r2SCAN+U+rVV10 gives TiGe2F8 (C2/m) a volume per atom of 14.2 Å³/atom.
r2SCAN+rVV10 gives In3GaN4 (Cm) a volume per atom of 14.4 Å³/atom.
r²SCAN predicts that Mg₃Zr₄Si₂ (Amm2, no. 38) has a volume per atom of 20.9 Å³/atom.
r²SCAN gives LaBiW2O9 (P21/c) a volume per atom of 13.7 Å³/atom.
HSEsol gives Tl₄TiSiO₁₀ (P2₁/m, no. 11) a volume per atom of 11.8 Å³/atom.
r²SCAN gives Ir₂OsAs₂S₄ (P2₁/c, no. 14) (NM calculation) a volume per atom of 16.4 Å³/atom.
r²SCAN predicts that LaSmYMgO₅Cl (P2₁/c, no. 14) has a volume per atom of 15.1 Å³/atom.
PBEsol gives MgTeO3 (Pnma) a volume per atom of 11.9 Å³/atom.
r²SCAN gives Pt7Cu2Zn11 (P4/mmm) a volume per atom of 13.9 Å³/atom.
r2SCAN+rVV10 predicts that Na₂Ba₂Te₃ (I2₁3, no. 199) has a volume per atom of 37.0 Å³/atom.
r2SCAN+rVV10 predicts that NaLi2Al3Sb2Te2Br2 (Pmc21) has a volume per atom of 29.3 Å³/atom.
r²SCAN gives Ba₃Si₄Te (I4/mcm, no. 140) a volume per atom of 33.2 Å³/atom.
r²SCAN predicts that PmAlO₃ (R3̄c, no. 167) has a volume per atom of 10.5 Å³/atom.
r2SCAN+rVV10 gives CdBeS₂ (P2₁2₁2₁, no. 19) a volume per atom of 19.5 Å³/atom.
r2SCAN+rVV10 predicts that CaAgSF (R3̄m, no. 166) has a volume per atom of 17.8 Å³/atom.
r²SCAN gives nickelphosphide (Ni₃P) a volume per atom of 10.6 Å³/atom. Experimentally, it has a volume of 10.98 Å³/atom (diffraction).